Simulation summary

* SrFeCO2 in P4/mmm, -4.5% uniaxial strain along [001], other dimensions held: revTPSS density of states N(E) averaged over approximately E_F ± 0.2 eV 0.323 states/eV per atom, spin polarization near the Fermi level -6.52 %, maximum spin magnetic moment on a single atom 1.848 μ_B
* hexagonal BN in P-6m2, +1.5% shear, axes [1-100] and [0001]: HSE03 calculated smallest direct gap 5.571 eV; vs experiment: BN (hexagonal (h-BN), P63/mmc): smallest direct gap = 6.45 eV (film, doped, 300 K, photocurrent excitation spectroscopy)
* orthorhombic Li2GeO3 in Cmc21, (001)-plane biaxial strain: -1.6%: HSE06@PBE calculated smallest direct gap 5.648 eV; vs experiment: unstrained Li2GeO3 (Cmc21): optical gap = 6.0 eV
* rhombohedral LiAu in R-3m: PBEsol E_f -0.38 eV per atom
* Y2TaNbO8 in Immm: r2SCAN E_f -3.40 eV per atom
* cubic KSrIn3P4 in P-43m: PBE lowest ω_opt(Γ) (< 0 if imaginary) 58.92 cm-1
* orthorhombic MnFePtPd in Pmmm, pressurized to 2.5 GPa: PBE density of states N(E) averaged over approximately E_F ± 0.4 eV 0.791 states/eV per atom, maximum spin magnetic moment on a single atom 3.408 μ_B
* rhombohedral NaSn2As2 in R-3m: PET-MAD-S 1.6 (machine-learned potential) average volume per atom 25.6 Å³ per atom; vs experiment: volume = 25.55 Å³/atom (diffraction)